Computed values

At the PBE level, TiO₂ (space group P4₂/nmc) (remark: doubtful) shows a reciprocal of the direction-averaged inverse hole effective mass of 1.248 mₑ. Experimentally, TiO2 (anatase, I41/amd) has a hole mass of 0.8 m_e.
At the PW91 level, WMo (space group Cmmm) (+0.75% biaxial strain in the (010) plane) shows a near-Fermi-level density of states (DOS, window half-width ≈ 0.2 eV) of 0.556 states/eV per atom, an average Fermi velocity of 7.533 10⁵ m/s and an average in-plane normal stress (+ tensile, − compressive) of 3.349 GPa.
According to r2SCAN, NbBiSn₂O₆ (space group P4/mmm) (remark: doubtful: it includes the strain energy of another functional's geometry) has an E_f of -1.4 eV per atom.
According to LDA, SnMgO₂ (space group P4/nmm) has a reciprocal of the direction-averaged inverse hole effective mass of 0.704 mₑ.
According to PBE, CrCuAsI (space group R3m) ((0001) biaxial strain, ε = +1%) has a length of lattice vector a of 3.949 Å, a unit-cell parameter c of 20.51 Å, a theoretical density of 5.708 g/cm3, a ⟨d_NN⟩ of 2.455 Å, a shortest center-to-vertex distance in the I coordination polyhedron of 2.683 Å and a maximum first-shell bond length around iodine of 2.683 Å.
According to Tersoff (force field), wurtzite GaAs (space group P6₃mc) (uniaxial strain ε = -2.4% along [11̄00]) (remark: without LO-TO splitting) has a highest phonon wavenumber at q = 0 (without LO–TO splitting) of 355 1/cm. When GaAs (P63mc) is measured, the highest zone-centre phonon is 267 cm⁻¹ (nanostructure, Raman scattering at room temperature).
At the PBEsol level, Ga5InN4As2 (space group P3m1) shows an E_f of -0.2 eV per atom.
At the revPBE+D3 level, ordered In₀.₆Al₀.₄P (space group I4̄m2) ((001) biaxial strain, ε = -1%) shows a calculated VBM–CBM gap of 1.4 eV. In experiments on In0.6Al0.4P (alloy, P63mc), the band gap is 2.23 eV (nanostructure, 300 K, photoluminescence).
At the PET-MAD-S 1.6+D3(BJ) (machine-learned potential) level, Se (space group P3121) (+1.5% biaxial strain in the (0001) plane) (remark: doubtful: it relaxed to a cell whose proportions differ from the given one's by over 8%) shows an average volume per atom of 28 Å³/atom. Experimentally, unstrained Se (P3121) has a volume of 26.10 Å³/atom (diffraction).
According to PBEsol, Cu has an average volume per atom of 11 Å³/atom. Measurements on it find a volume of 11.81 Å³/atom (diffraction).
At the PET-MAD-S 1.6 (machine-learned potential) level, ZrHfSi₂S₈ (space group P422) shows an E_f of -1.1 eV per atom.
According to r2SCAN, Ru2CoAl3 (space group Pmmm) (remark: doubtful: it includes the strain energy of another functional's geometry) has an E_f of -0.7 eV per atom.
At the PET-OMat-S (machine-learned potential) level, ZnPbSeTe (space group R3m) shows an average volume per atom of 29 Å³/atom.
According to PBE, TiZr2TaSi4 (space group Pmm2) (+0.8% uniaxial strain along [010]) has an average volume per atom of 17 Å³/atom.
At the PBEsol+D3 level, Zn2SSe (space group P3m1) shows an average electron effective mass of 0.14 mₑ.
At the r2SCAN level, InGa₂P₃ (space group P3m1) (ε_biax = -2.25% in the (0001) plane, all other strains zero) shows a ⟨d_NN⟩ of 2.359 Å, a shortest center-to-vertex distance in the In coordination polyhedron of 2.455 Å and a maximum first-shell bond length around indium of 2.523 Å.